DFT results

Formula; Symmetry; System; Method; Volume [Å³ per atom]; measured
silicon dioxide (SiO2); C2221; at a pressure of 4 GPa; PBEsol; 13; SiO2 (C2221) at ambient pressure: volume = 15.08 Å³/atom (diffraction)